Calculations on Rb<sub>2</sub>SeCl<sub>6</sub> (#225) with AFQMC on the volume (with the RPA's size correction and r2SCAN+rVV10's curve) yield an AFQMC equilibrium volume of 26.59 Å^3/atom and a bulk modulus from auxiliary-field quantum Monte Carlo of 18 GPa. When Rb2SeCl6 (Fm-3m) is measured, the volume is 27.59 Å³/atom (diffraction).